Calculated properties

| formula | symmetry | case | functional | remark | result | experimental value |
|---|---|---|---|---|---|---|
| Ti6Si2As | P-62m | - | PBEsol | - | ρ(300 K) 30.0 μΩ-cm | - |
| Zn2Ge2P3Bi | C2 | - | HSE06 | - | V/N 22.5 Å^3/atom | - |
| Tl3InP2Bi2 | C2 | - | r2SCAN | - | cell parameter a 14.23 angstrom; lattice parameter b 6.472 angstrom; c 6.452 angstrom; mass density 7.562 g/cm³; nearest-neighbor distance averaged over all atoms 2.691 angstrom; β angle of the conventional unit cell 116.8 degrees | - |
| cubic KNaCaSn | F-43m | - | r2SCAN | - | hole eff. mass (directional harmonic avg.) 0.368 mₑ | - |
| Ca4YScSe6 | C2/m | - | MACE-MPA-0 (machine-learned potential) | - | V/N 24.8 Å^3/atom | - |
| monoclinic Zr4Ga3Si5 | Cm | - | r2SCAN | - | V/N 17.3 Å^3/atom | - |
| tetragonal Cs2KMoBrF5 | I4mm | -3% isotropic strain within the (001) plane | LDA | - | magnetic moment per atom 0.30 Bohr magnetons per atom | - |
| orthorhombic Al2Ga2AsSb3 | Pmm2 | - | PBEsol | doubtful: the gap is so narrow that the bands may be inverted | conduction-band effective mass 0.12 mₑ | - |
| RbSr2TaO5 | Immm | - | PET-OMat-S (machine-learned potential) | - | VRH shear modulus G 50.24 GPa; VRH Young's modulus 128.3 GPa; Poisson's ratio ν_H in the Hill approximation 0.277; longitudinal sound velocity v_l (polycrystalline) 5.285 km/s; v_t (polycrystal) 2.937 km/s; elastic Debye temperature θ_D 382.4 K | - |
| tetragonal WMoPt4 | P4/mmm | +0.8% strain applied along the [001] axis | HSE06 | - | average DOS within approximately ±0.2 eV of the Fermi level 0.528 states/eV per atom; E(ε) − E(0) 0.579 meV per atom; uniaxial normal stress (compression negative) 2.140 GPa | - |
| Mg4TeSe3 | Pm-3m | +2% biaxial strain in the (111) plane, other dimensions held | PBEsol | - | E(ε) − E(0) 7.411 meV per atom; average of the two in-plane principal stresses (tension taken as positive) 2.678 GPa | - |
| skippenite (Bi2Se2Te) | R-3m | at 3 GPa | BLYP+D3(BJ) | - | V/N 28.8 Å^3/atom | Bi2Se2Te (R-3m) at ambient pressure: volume 29.43 Å³/atom (diffraction) |
| Ti2W2N3 | I4/mmm | - | PBEsol | - | V/N 10.5 Å^3/atom | - |
| trigonal Al2In3Ga3N8 | P3m1 | - | BLYP | doubtful: it includes the strain energy of another functional's geometry | ΔH_f -0.35 eV per atom | - |
| SrGe2S3 | P-3m1 | - | LDA | - | C13 52.62 GPa; C33 114.6 GPa; C44 63.96 GPa; Poisson's ratio ν_H in the Hill approximation 0.242; longitudinal sound velocity v_l (polycrystalline) 5.469 km/s; v_t (polycrystal) 3.189 km/s | - |
| trigonal RuIr2 | P-3m1 | - | optB88-vdW | - | V/N 14.4 Å^3/atom | - |